Computed values

[DFT-r2SCAN] hexagonal strontium nickelate, +1.6% biaxial strain in the (11-20) plane: strain energy per atom = 4.627 meV atom⁻¹, mean biaxial stress (tension positive) = 3.803 GPa
[RPA@r2SCAN] MgAl2GeO6 in R3: formation energy from the elements = -2.89 eV/atom
[DFT-r2SCAN] Al3Zn2NiY3 in P-62m, +1% uniaxial strain along [0001]: density of states within about 0.2 eV of the Fermi energy = 0.625 states/eV per atom, strain energy per atom = 0.219 meV atom⁻¹, uniaxial stress σ (positive in tension) = 0.407 GPa
[DFT-r2SCAN] ordered Mn2HgSe0.5Te2.5 in Cm, on the lattice of Cd4Hg2SeTe5: maximum local spin moment = 4.515 Bohr magnetons
[DFT-HSE06] Al3MoTi2 in Cmmm: density of states within about 0.2 eV of the Fermi energy = 0.509 states/eV per atom
[SevenNet-0 (machine-learned potential)] Sc3MgO in Cmcm (remark: doubtful: it relaxed to a cell whose proportions differ from the given one's by over 8%): lowest optical phonon frequency at Γ (imaginary shown as negative) = 68.86 cm^-1
[PET-OMat-S (machine-learned potential)] ZnCd2SSe2 in Cmc21, +2.4% uniaxial strain along [100], other dimensions held: strain energy per atom = 3.543 meV atom⁻¹, uniaxial stress σ (positive in tension) = 1.777 GPa
[HSE06+D3(BJ)] HfTiVTe6 in P3m1: net magnetization = 0.15 μ_B/atom
[DFT-HSE06] Sn3Pd2Ni6Sb in Pmm2: formation energy from the elements = -0.18 eV/atom
[DFT-PBEsol] Pt6CrTa in P-6m2: θD^el = 302.3 K
[MACE-MPA-0 (machine-learned potential)] Cs2CuAuCl2Br4 in I4/mmm, -1% uniaxial strain along [100]: strain energy per atom = 0.106 meV atom⁻¹, uniaxial stress σ (positive in tension) = -0.098 GPa
[HISS] Rh in Fm-3m, +2% biaxial strain in the (110) plane: average volume per atom = 13.8 Å^3/atom; vs experimental value: unstrained Rh (Fm-3m): volume = 13.75 Å³/atom (diffraction)